Calculated properties

rev-vdW-DF2 run on SnZrS2Te2 (space group Cm) (remark: without LO-TO splitting) finished: highest optical phonon frequency at Γ = 309 1/cm
optB88-vdW run on VSi2 (space group P6222), fixed HfSi2 cell finished: DOS near EF (about ±0.2 eV) = 0.695 states/eV per atom
PET-OMAD-S (machine-learned potential) run on La2CdAl7 (space group P4mm) finished: average volume per atom = 21 Å^3/atom
rMS-RPBEl run on TiVRuC (space group P-3m1) finished: theoretical band gap = 0.0 eV
r2SCAN run on W3Ru5 (space group P-6m2) finished: DOS near EF (about ±0.2 eV) = 0.864 states/eV per atom
PET-MAD-S 1.6 (machine-learned potential) run on CsSnCl2Br (space group Cm) finished: Voigt–Reuss–Hill shear modulus = 6.96 GPa, Young's modulus (Voigt–Reuss–Hill average) = 17.76 GPa, Hill-averaged Poisson ratio = 0.276, isotropic aggregate VP = 2.480 km s⁻¹, S-wave velocity of the polycrystalline material = 1.379 km s⁻¹, θD^el = 137.8 K
PBEsol run on Ga2Al5As2Sb5 (space group R3m), +2.4% uniaxial strain along [0001], other dimensions held finished: theoretical band gap = 0.2 eV
r2SCAN+D3(BJ) run on SnPt2S2TeSe3 (space group Cm) finished: mean nearest-neighbour (NN) distance of selenium for a coordination number of 3 = 2.562 Å, mean nearest-neighbour (NN) distance of tellurium for a coordination number of 3 = 2.632 Å
PBEsol run on Sb3AlN3P (space group P3m1) finished: DOS near EF (about ±0.2 eV) = 0.246 states/eV per atom
r2SCAN run on RbSrCO3F (space group P-6m2) finished: mass density = 3.589 g/cc, average distance from each atom to its closest neighbor = 1.851 Å, length of lattice vector a = 5.298 Å, lattice parameter c = 4.799 Å, avg. NN distance at the Rb site (9 neighbors) = 3.005 Å [lab value: a = 5.3, c = 4.79 Å (293 K, diffraction)]
HSE06 run on AlB2-type MgB2, applied [1-100]–[11-20] shear of +3% finished: theoretical band gap = 0.0 eV [lab value: unstrained MgB2 (P6/mmm): band gap 0 eV (a metal, no gap)]
PBEsol run on B4P2AsSb (space group R3m), at a pressure of 6 GPa finished: volume strain εV = -3.866 %
PET-OMat-S (machine-learned potential) run on Nb5Ru (space group P4/mmm), uniaxially strained by +0.8% along [100] finished: average volume per atom = 18 Å^3/atom
r2SCAN run on Rb2CaCl2I2 (space group I4/mmm) finished: length of lattice vector a = 5.379 Å, lattice parameter c = 18.59 Å, mass density = 3.308 g/cc, average distance from each atom to its closest neighbor = 3.085 Å, minimum distance from Ca to its nearest neighbors = 2.689 Å, longest Ca–X distance (X = first-shell neighbor) = 2.689 Å
PBEsol run on Be2Cd3S3Se2 (space group R3m) finished: ΔHf = -0.6 eV/atom
r2SCAN run on ZrNi2 (space group Fd-3m) finished: DOS near EF (about ±0.2 eV) = 0.930 states/eV per atom, direction-averaged Drude plasma frequency = 3.562 eV
PBEsol run on Mg4Zn3CdIn4 (space group P-43m) finished: bulk modulus = 49 GPa
LDA run on ScZn3GaSe6 (space group R3m) finished: ΔHf = -0.8 eV/atom
PBEsol+U run on CaMg2VO4 (space group Cmmm) (remark: not the ground state) finished: largest single-site spin moment (m_max) = 2.640 μB, enthalpy of mixing ΔH_mix from the Cmmm end members Mg3VO4 and Ca3VO4 = 60.39 meV/atom
r2SCAN run on ordered Ga0.2Al0.8N (space group I4/m), uniaxially strained by +0.5% along [001] finished: mean strain normal to the load axis = -0.144 %
r2SCAN run on NiAuIn2 (space group R3m), fixed NiAuAg2 cell finished: theoretical band gap = 0.0 eV
HSE06+D3(BJ) run on 3R-WS2 (space group R3m) finished: theoretical smallest direct gap = 2.337 eV [lab value: smallest direct gap 2.06 eV (3R, 77 K, A exciton transition energy, exciton binding not added)]
HSE12s+SOC run on MgAs2O6 (space group C2/m) finished: theoretical smallest direct gap = 5.536 eV, hole conductivity effective mass (directional harmonic mean) = 2.518 m0
PBEsol run on Bi2Sb4O8S (space group P-1) finished: mean clamped-ion dielectric constant = 7.230, orientationally averaged refractive index in the long-wavelength limit = 2.689